compound, space group, system, theory, remark, calculated smallest direct gap [eV], experimental value
Ga7P3As3Sb, R3m, -, HSE, -, 0.568, -
Mg4ZnS5, R3m, -, HSE, -, 3.886, -
Sr2PbO4, I4/mmm, -, RS-DDH+SOC, -, 3.799, "Sr2PbO4 (orthorhombic Pbam): band gap = 1.75 eV (powder, 300 K, UV-Vis diffuse reflectance)"
double perovskite MgLa2TiO6, -, -, DD-RSH-CAM+SOC, -, 6.434, -
BN, Fmm2, -2% biaxial strain in the (010) plane, DD-PBE0, -, 6.801, "BN (hexagonal (h-BN), P63/mmc): smallest direct gap = 6.4 eV (film, 300 K, photocurrent spectroscopy)"
LaPtSbO6, P312, -, HSE, -, 4.268, -
Ag3AsO4, P-43n, "+3% biaxial strain in the (001) plane, other dimensions held", HSE, -, 1.411, "unstrained Ag3AsO4 (P-43n): band gap = 1.55 eV (powder, diffuse reflectance)"
B2NP, Pmn21, -, evGW0@r2SCAN, -, 1.753, -
MgGa2Te3Se, P1, -, M06, -, 2.888, -
ScAl2B2N5, Imm2, -, HSE, -, 3.391, -
Cs3RbAu2P2, Pm, -, revM11, -, 5.494, -
NaCu3Se2, P-3m1, -, DD-r2SCANH, -, 2.167, -
2H-AlP, -, "+1.6% biaxial strain in the (0001) plane, other dimensions held", r2SCAN50, -, 5.302, unstrained AlP (F-43m): smallest direct gap = 3.62 eV (experimental value from Madelung's handbook)
Nb2O5, Pmmn, -, DD-r2SCANH, -, 5.223, "Nb2O5 (orthorhombic, Pbam): band gap = 3.5 eV"
MgPb2Sn2S5, Imm2, on the lattice of MgPb2Sn2Se5, HSE, "doubtful: the cells may differ in a second way, such as a distortion that only some of them made, so their differences needn't come from the stated change", 1.249, -
CsRb2At3, P-3m1, -, DSH, -, 5.488, -